First-principles data

Within r2SCAN, PX-phase PbTiO₃ (+2.4% isotropic strain within the (001) plane) is found to have an energy relative to the unstrained cell of 4.012 meV/atom and a mean in-plane stress, positive in tension of 2.011 GPa.

Within r²SCAN+rVV10, monoclinic WPtS₂Se₂ (space group C2/m) is found to have a density of states within about 0.2 eV of the Fermi level of 0.422 states/eV per atom.

Within r²SCAN+rVV10, a freestanding sheet of MnC₂N₂S₂ is found to have a net moment of 0.14 μB/atom.

tetragonal LiZnVS₄ (space group I4̄) (pressure: 0.5 GPa) was studied in PBE, where its bulk modulus equals 25 GPa.

Rb2Ni3S4 (space group Fmmm) (-2.25% uniaxial strain along [010], other dimensions held) was studied in PBEsol (remark: doubtful), where its mean electronic relative permittivity equals 7.333 and its long-wavelength refractive index (mean over directions) equals 2.708.

Within LDA, orthorhombic MoAg (space group Cmmm) (ε_[001] = +2%, uniaxial) (remark: doubtful) is found to have a mean Fermi velocity of 4.929 10⁵ m/s.

tetragonal La₂S₂Te (space group I4/mmm) (pressure: 2 GPa) was studied in PBEsol (remark: without LO-TO splitting), where its top optical phonon equals 319 cm-1.

tetragonal TiNbS₄ (space group I4₁/a) was studied in PBEsol, where its energy relative to the R-3m structure equals -10.07 meV/atom.

tetragonal TiNbO₄ (space group P4̄m2) (pressure: 1.5 GPa) was studied in optB88-vdW, where its density of states within about 0.2 eV of the Fermi level equals 0.712 states/eV per atom, its spin polarisation near the Fermi level equals 84.25 % and its largest spin moment on one atom equals 0.482 μB.

Within PBE+D3(BJ), LiInPI (space group R3m) (at 2 GPa) (remark: doubtful) is found to have a hole mass (harmonic mean over directions) of 0.410 m_e.

Within r2SCAN, tetragonal ThBi₂ (space group P4/nmm) (pressure: 2 GPa) is found to have a density of states within about 0.2 eV of the Fermi level of 0.370 states/eV per atom.

Within PBE+D3(BJ), hexagonal InGaTe₂ (space group P6̄m2) is found to have a volume of 32.5 Å³/atom.

A freestanding sheet of As₆SSe₄Te₄ was studied in LAK (remark: doubtful), where its electron affinity equals 4.11 eV.

Within PET-OMAD-S+D3(BJ) (machine-learned potential), rhombohedral SnSi₄C₅ (space group R3m) is found to have a lowest optical phonon at the zone centre (negative if imaginary) of 97.38 cm⁻¹.

hexagonal BaAlGa (space group P6̄m2) was studied in PET-MAD-S 1.6 (machine-learned potential), where its shear modulus (Hill average) equals 25.54 GPa, its Young's modulus (Hill average) equals 62.84 GPa, its elastic constant C11 equals 83.09 GPa, its elastic constant C12 equals 19.70 GPa, its elastic constant C13 equals 24.38 GPa and its elastic constant C33 equals 52.36 GPa.

Within PBE+D3(BJ), zinc-blende InP (space group F-43m) (+3% biaxial strain in the (001) plane) is found to have a volume of 26.4 Å³/atom. In experiments on unstrained InP (F-43m), the volume is 25.03 Å³/atom (diffraction).

Within MACE-MPA-0 (machine-learned potential), beta-Si₃N₄ (space group P6₃/m) (ε_[0001] = +1.6%, uniaxial) is found to have a volume of 10.7 Å³/atom. In the lab, unstrained Si3N4 (P63/m) shows a volume of 10.39 Å³/atom (150 K, diffraction).

Within PBE, rock-salt VN (space group Fm-3m) (remark: without LO-TO splitting) is found to have a top optical phonon of 361 cm-1.

Within PBEsol, Ba2SrTi3O9 (space group Cmmm) (+2.4% uniaxial strain along [100]) is found to have a mean electron mass of 0.56 m_e.

ZrCoBi (space group F-43m) (+4.5% biaxial strain in the (110) plane, other dimensions held) was studied in LDA (remark: doubtful), where its mean electron mass equals 1.81 m_e.

monoclinic Co₂PtNiSi₄ (space group Pm) was studied in PBE, where its volume equals 12.9 Å³/atom.

hexagonal NbSbBr (space group P6̄m2) (-0.5% isotropic strain within the (0001) plane) was studied in rev-vdW-DF2, where its lattice constant a equals 3.285 Å, its lattice constant c equals 15.01 Å, its density equals 6.974 g/cm³, its mean distance to the nearest neighbour equals 2.792 Å, its shortest distance from Br to its first shell of neighbours equals 2.679 Å and its longest distance from Br to its first shell of neighbours equals 2.679 Å.

tetragonal W₂HfCN₂ (space group I4/mmm) was studied in MACE-MPA-0 (machine-learned potential), where its energy of formation equals -0.47 eV/atom.

Within PBE, tetragonal Cu₂OSe (space group P4̄m2) (-1.6% isotropic strain within the (001) plane) is found to have a density of states within about 0.2 eV of the Fermi level of 0.437 states/eV per atom, a mean Fermi velocity of 4.564 10⁵ m/s, an energy relative to the unstrained cell of 2.733 meV/atom and a mean in-plane stress, positive in tension of -1.657 GPa.

Within PBE, delta′-NbN (space group P63/mmc) is found to have an energy of formation of -1.14 eV/atom. As measured, NbN (phase not stated) has a formation enthalpy of -237.7 kJ/mol (298 K).

Within PBE, orthorhombic Sr₂RhO₂S₂ (space group Imm2) (+2% isotropic strain within the (001) plane) is found to have a lattice constant a of 4.099 Å, a lattice constant b of 4.632 Å, a lattice constant c of 14.16 Å, a density of 4.623 g/cm³, a mean distance to the nearest neighbour of 2.292 Å and a shortest distance from Sr to its first shell of neighbours of 2.372 Å.

Within HSE06@PBE, a freestanding sheet of WMoS₄ (εyy = +2%, other strain components zero, y in-plane and ⊥ shortest lattice vector) is found to have an ionization energy of 5.95 eV.

Nb2Cu (space group P4/mmm) was studied in PW91, where its theoretical band gap equals 0.00 eV.

Within PBE, trigonal Sc₂InN₃ (space group P3̄m1) (ε_[0001] = +1%, uniaxial) is found to have a mean electron mass of 0.52 m_e.

Within PBE, orthorhombic Ti₄GaAl₃ (space group Pmmm) (+0.5% isotropic strain within the (010) plane) (remark: doubtful) is found to have an energy relative to the unstrained cell of 0.590 meV/atom.

Within PBE, V₄AlC₃ MAX phase is found to have a volume of 10.6 Å³/atom.

Within r²SCAN+rVV10, rhombohedral MnS (space group R3̄m) is found to have a net moment of 0.00 μB/atom.